Calculated properties

Formula  Symmetry  Functional  Remark  Magnetic moment [μB/atom]  expt.
LuFe2  P63/mmc  r2SCAN  -  1.28  LuFe2 (Fd-3m): saturation moment per atom = 0.95 μB (lower end of the range 2.85-3.00 quoted from two earlier measurements)
MoNi2O4  #65  r²SCAN+U  -  0.00  -
Mn2O3  #15  HSE06  -  0.00  -
Se4W3  #148  r²SCAN+D4  -  0.00  -
AsPrZr  #139  r²SCAN+rVV10  4f moments left out; the magnetic order is undecided  0.15  -
AcOCl  P4/nmm  r2SCAN  -  0.00  -
C15 Ir2Yb  -  PBE  -  0.08  -
CuNdS2  #14  r2SCAN  4f moments left out  0.00  -
NbO2V  #166  r2SCAN  -  0.09  -
AlCoFeIr  #99  r2SCAN  the magnetic order is undecided  1.24  -
Sr2Ru3RhSi4  C222  r2SCAN  -  0.00  -
KGeTaO5  Pna21  HSEsol  -  0.00  -
HgLi3  #191  r2SCAN  -  0.04  -
Cl4Fe2O  #38  r²SCAN+U  -  0.00  -
KNbO3  P4mm  r²SCANh  -  0.00  -
Lu2O13Zr5  #1  r2SCAN  -  0.00  -
Pd7Rh  #225  PBE  -  0.00  -
ErOs3Si2  #74  PBE  4f moments left out  0.00  -
Nb4Si3Ti  #140  r2SCAN  -  0.00  -
C7H12N2Cl2  #12  r²SCAN+D4  -  0.00  -
AsF7RbSb  #2  r²SCAN+D3  -  0.00  -
NbOsSi  #62  r2SCAN  -  0.00  -
AlNaP2Rb2  #72  r2SCAN  -  0.00  -
Cl6CrRb2Sn  #139  r²SCAN+U+rVV10  the magnetic order is undecided  0.40  -
AuKS  #63  HSE06+D3  -  0.00  -
Pd6TlY  #225  r2SCAN  -  0.00  -
INZn2  #62  r²SCAN+rVV10  -  0.00  -
Rb2S4W  #11  r2SCAN  -  0.00  -
CaCdZn  #44  r2SCAN  -  0.00  -
CaH8HfNa2  #82  r2SCAN  -  0.00  -
HfIr6Mo  #225  r2SCAN  -  0.00  -
NaNd2O6Ru  #14  r2SCAN  4f moments left out  0.00  -